tetragonal NiPt2Mg [I4/mmm], (100) facet, 5.9-Å-thick slab by r2SCAN -> net magnetization 0.32 μB per atom
rhombohedral ordered In0.625Ga0.375As [R3], Si on the Ga site (Si_{Ga}), 1/6 substitution by HSE06 (remark: doubtful: it includes the strain energy of another functional's geometry) -> substitutional energy 1.24 eV
orthorhombic Ga (gallium) [Cmcm], (010) facet, 8.0-Å-thick slab by HSE06 -> average DOS within approximately ±0.2 eV of the Fermi level 0.397 states/eV per atom
cubic TbBa2SbO6 [Fm-3m], (110) facet, 6.0-Å-thick slab by HSEsol -> valence band maximum below the vacuum level 5.85 eV
Ga2Al3P3Sb2 [Imm2], (100) surface, 8.1 Å film by HSE06 -> mean distance to the closest neighbouring atom 2.403 angstrom, distance between the top and bottom atomic planes of the slab 7.092 angstrom, minimum atomic pair distance r_min 2.324 angstrom
Pt3Ag7 [Pmm2] by r2SCAN -> mean atomic volume 16.5 Å³/atom
tetragonal MoRb2Br5I [I4mm] by PBEsol+DMFT -> max. long-lived d moment (PM state) 1.922 μB, maximum instantaneous local moment of a d shell 2.364 μB
orthorhombic Ag2GeS2Se [Cmc2_1], (100) facet, 11.8-Å-thick slab by r2SCAN -> valence band maximum below the vacuum level 5.73 eV
tetragonal TaMgN2 [I4_1/amd], O on the N site (O_{N}), 1/16 substitution by PBEsol -> average DOS within approximately ±0.4 eV of the Fermi level 0.187 states/eV per atom
triclinic Zr3Y4O12 [P-1], S on the O site (S_{O}) (site 1 of 6), 1/24 substitution by PBEsol -> substitutional energy 3.50 eV
Sr4P2ClBr [P2/m] by LDA -> mean atomic volume 28.7 Å³/atom
monoclinic RuAsSe [P2_1/c], (110) facet, 8.2-Å-thick slab by HSE06 -> conduction band minimum below the vacuum level 4.62 eV
Sc5PSe4 [I4/m], (100) surface, 4.3 Å film by HSE06 (remark: doubtful) -> average DOS within approximately ±0.2 eV of the Fermi level 0.343 states/eV per atom
tetragonal RuCr4 [I4/m] by PBEsol+DMFT -> max. long-lived d moment (PM state) 0.220 μB, maximum instantaneous local moment of a d shell 1.966 μB, m*/m_band 1.281
monoclinic In6P2As3Sb [P2/m] by PET-MAD-S 1.6 (machine-learned potential) -> formation energy from the elements -0.09 eV per atom
monoclinic Ni5Fe2 [C2/m], (100) facet, 5.0-Å-thick slab by PBEsol -> specific surface energy 2.63 J/m^2
tetragonal In6YLa [P4/mmm] by PBEsol -> average DOS within approximately ±0.4 eV of the Fermi level 0.455 states/eV per atom
Fe2PtNi [I4/mmm], Zn substituting for Fe, 1 in 16 by r2SCAN (remark: doubtful) -> M_tot per cell 53.66 μB
Hf3PtS4Te4 [P2/m] by r2SCAN+D3(BJ) -> average DOS within approximately ±0.4 eV of the Fermi level 0.254 states/eV per atom
orthorhombic ordered Mg0.2Zn0.8O [Immm], (010) facet, 4.3-Å-thick slab by HSE06 -> mean distance to the closest neighbouring atom 2.107 angstrom, distance between the top and bottom atomic planes of the slab 2.192 angstrom, minimum atomic pair distance r_min 2.073 angstrom
tetragonal Pd4Pt2La2B [I4/mmm], Zn on the Pt site (Zn_{Pt}), 1/8 substitution by HSE06 -> average DOS within approximately ±0.4 eV of the Fermi level 0.272 states/eV per atom
Y2Ni7 [R-3m] by r2SCAN+rVV10 -> average DOS within approximately ±0.4 eV of the Fermi level 0.849 states/eV per atom, spin polarisation of the electronic states near the Fermi level -35.98 %, maximum site-projected spin moment 0.474 μB; vs expt.: ordered moment = 0.06 μB (polycrystal, for Ni, 4 K, SQUID magnetisation at 50 kOe)
trigonal MnCaF6 [P312], neutral Ar interstitial (Ar_{i}), 24-atom simulation cell by BEEF-vdW -> calculated maximum bandgap in the neighbourhood of the Fermi energy 2.430 eV, calculated energy gap between occupied and unoccupied states 2.430 eV
BaCaZn [P4/mmm], (110) surface, 10.9 Å film by SOGGA -> WF 2.59 eV
rhombohedral Pd3Ca2Si [R-3m], neutral Ca-on-Pd antisite (Ca_{Pd}), supercell size: 24 atoms, reference: pure elements by PBEsol -> formation enthalpy 2.55 eV
Ga3Al3PAs5 [P1], neutral Al vacancy (site 1 of 3), 24-atom cell, from the pure elements by r2SCAN -> formation enthalpy 4.57 eV
orthorhombic ordered Zr0.5Ti0.5AsTe [Imm2] by SevenNet-l3i5 (machine-learned potential) (remark: without LO-TO splitting) -> highest optical phonon frequency at Γ 253 cm⁻¹
Pt2CuZn [P4/mmm] by r2SCAN -> a 3.959 angstrom, c-axis lattice parameter 3.523 angstrom
tetragonal Ir2ThGe2 [P4/nmm], neutral Th vacancy defect (Vac_{Th}), supercell size: 40 atoms, reference: pure elements by HSE06 (remark: doubtful: it includes the strain energy of another functional's geometry) -> formation enthalpy 5.28 eV
hexagonal PdSe (palladium(II) selenide) [P6_3/mmc] by vdW-DF-cx -> average DOS within approximately ±0.4 eV of the Fermi level 0.546 states/eV per atom
monoclinic ordered PbS0.25Se0.75 [P2_1/m] by HSE06 -> calculated maximum bandgap in the neighbourhood of the Fermi energy 0.785 eV, calculated energy gap between occupied and unoccupied states 0.785 eV
Ga6SbAs5 [P31m], neutral As vacancy (site 1 of 2), 36-atom cell by PBEsol0 -> M_tot per cell 1 μB, maximum site-projected spin moment 0.049 μB